Simulation summary

| Crystal | Space group | Case | observed | Theory | Remark | Result |
|---|---|---|---|---|---|---|
| Ge₂BiGaTe₅ | Cm, #8 | - | - | LAK | doubtful: it includes the strain energy of another functional's geometry | ΔHf -0.02 eV per atom |
| alpha-TeO2 | P41212 | -3% biaxial strain in the (110) plane | unstrained TeO2 (P41212): refractive index 2.26 (at 633 nm) | HSE06+BSE | - | n at 589 nm including e–h interaction 2.589 |
| VTa₂C₃ | P4/nmm, #129 | - | - | PBEsol | - | elastic modulus C33 668.2 GPa; elastic modulus C44 174.9 GPa; polycrystalline Poisson's ratio ν (Hill average) 0.227; longitudinal wave speed cL in a polycrystal 7.182 km s⁻¹; vt (polycrystal) 4.268 km s⁻¹; θD^el 645.8 K |
| IrY | P6₃/mmc, #194 | - | - | PBEsol | - | elastic modulus C33 216.1 GPa; elastic modulus C44 45.33 GPa; polycrystalline Poisson's ratio ν (Hill average) 0.348; longitudinal wave speed cL in a polycrystal 4.045 km s⁻¹; vt (polycrystal) 1.953 km s⁻¹; θD^el 232.2 K |
| CuCrNb₂ | Fm3̄m, #225 | - | - | PET-OMAD-S (machine-learned potential) | without LO-TO splitting | highest Γ-point phonon frequency 219 cm-1 |
| Sn₃CoRe₂ | Cmmm, #65 | in the unit cell of Mn₂CoSn₃ | - | PBEsol | - | lowest zone-center optical phonon frequency (negative if imaginary) -78.40 cm-1 |
| orthorhombic AgCNS | - | - | a = 7.043, b = 11.219, c = 4.083 Å (diffraction, on the paper's own axes); AgCNS (C2/c): density 3.746 g/cm³ | r2SCAN | - | unit cell dimension a 6.944 Å; unit-cell parameter b 11.26 Å; lattice parameter c 4.143 Å; D_calc 3.403 g/cm^3; mean NN distance 1.543 Å; shortest Ag–neighbor distance in the first coordination shell 2.186 Å |
| Cd₂BaC₃N₆ | C2/m, #12 | - | - | PBEsol | doubtful | electron effective mass 0.71 m_e |
| PbSr₃O₄ | Amm2, #38 | - | - | PET-OMat-S (machine-learned potential) | - | volume per atom 17.9 Å³ per atom |
| AuPbSnI₇ | P1, #1 | - | - | LDA | doubtful | electron effective mass 0.62 m_e |
| K2ZrClI3Br2 | Cm | - | - | HSE06 | doubtful: this method may have relaxed the cell to another structure than the given one | volume per atom 40.3 Å³ per atom |
| CuV₂C | R3m, #160 | in the unit cell of V₂RhC | - | PBEsol | - | basal-plane ρλ 8.100 10⁻¹⁶ Ω m²; out-of-plane (c-axis) ρλ product 9.941 10⁻¹⁶ Ω m² |
| Ba3Fe2PbO9 | P-3m1 | - | - | r2SCAN | not the ground state | lowest zone-center optical phonon frequency (negative if imaginary) -190.9 cm-1 |
| CsAuZnTe2 | Cmme | - | - | PBEsol | - | bulk elastic modulus 19 GPa |
| IrW | P4/mmm, #123 | - | IrW (Pmma): volume 14.78 Å³/atom (diffraction) | r2SCAN+rVV10 | - | volume per atom 14.8 Å³ per atom |
| ordered Mg₀.₅Zn₀.₅O | P4̄m2, #115 | under an applied pressure of 3 GPa | - | r2SCAN | - | dilatation ΔV/V -2.044 % |